Calculated properties

Within GGA-PBE, Co4GeSi3 (R3) is found to have a volume of 11.3 Å³ per atom.
Within GGA-PBEsol, Al3InN4 (P6_3mc) ((0001) biaxial strain, ε = +2%) is found to have a volume of 11.9 Å³ per atom.
Within GGA-PBEsol, LuIn3 (Pm-3m) ((001) biaxial strain, ε = -3.6%) is found to have a volume of 22.0 Å³ per atom. In the lab, unstrained LuIn3 (Pm-3m) shows a volume of 23.59 Å³/atom (diffraction).
Within GGA-PBE, SrMgPt6O8 (Pm-3) is found to have a volume of 12.5 Å³ per atom.
Within GGA-PBEsol, WGe2SiO8 (C2) is found to have a volume of 16.7 Å³ per atom.
Within GFN1-xTB (tight binding), Si3CGe2 (P3m1) ((0001) biaxial strain, ε = +1.5%) is found to have a volume of 19.3 Å³ per atom.
TaNbP2 (Pmm2) ((010) biaxial strain, ε = -0.5%) was studied in r2SCAN meta-GGA, where its volume equals 15.7 Å³ per atom.
SOD-MgO was studied in SevenNet-l3i5 (machine-learned potential), where its volume equals 15.0 Å³ per atom. Measurements on MgO (Fm-3m) find a volume of 9.34 Å³/atom (296 K, diffraction).
Within GGA-PBEsol, T2-MgAl2C2 ((0001) biaxial strain, ε = +2.4%) is found to have a volume of 11.8 Å³ per atom. As measured, unstrained MgAl2C2 (P-3m1) has a volume of 11.49 Å³/atom (298 K, diffraction).
HfTa2TiSi4 (Pmm2) was studied in GGA-PBEsol, where its volume equals 15.9 Å³ per atom.
Within MACE-MPA-0 (machine-learned potential), CdSnSb2 (R3m) (-0.75% [1-100] uniaxial strain) is found to have a volume of 35.9 Å³ per atom.
Within PBE+U, Ca4Ni9O17 (C2) is found to have a volume of 11.4 Å³ per atom.
Within rev-vdW-DF2, SnZnO2 (P4/nmm) is found to have a volume of 17.1 Å³ per atom.
InAlN2 (P3m1) ((0001) biaxial strain, ε = -1%) was studied in PBE+D3(BJ), where its volume equals 12.8 Å³ per atom.
Re4Ag (I4/mmm) was studied in GGA-PBEsol, where its volume equals 15.0 Å³ per atom.
Within DFT-LDA, ZrSi3C2Ge2 (P3m1) is found to have a volume of 14.7 Å³ per atom.
Within GFN1-xTB (tight binding), SnW2MoS8 (P3m1) (remark: doubtful: it relaxed to a cell whose proportions differ from the given one's by over 8%) is found to have a volume of 17.1 Å³ per atom.
LiCaSn (P-6m2) was studied in r²SCAN+SOC, where its volume equals 25.0 Å³ per atom.
Within PET-OMat-S (machine-learned potential), TaCrN2 (P3m1) is found to have a volume of 12.0 Å³ per atom.
TiTaNb5N7 (I4mm) was studied in PET-MAD-S 1.6 (machine-learned potential), where its volume equals 10.6 Å³ per atom.
ZnCdSn2O6 (R3) was studied in GGA-PBE, where its volume equals 12.7 Å³ per atom.
Within SCC-DFTB (tight binding), Si (Pm-3m) is found to have a volume of 16.9 Å³ per atom. Experimentally, Si (Fd-3m) has a volume of 20.02 Å³/atom (diffraction).
Within optB88-vdW, RhPt (P4/mmm) ((110) biaxial strain, ε = +1.6%) is found to have a volume of 15.2 Å³ per atom.
Within r2SCAN meta-GGA, Li2CrO4 (Cmcm) is found to have a volume of 10.7 Å³ per atom. Measurements on Li2CrO4 (R-3) find a volume of 12.68 Å³/atom (diffraction).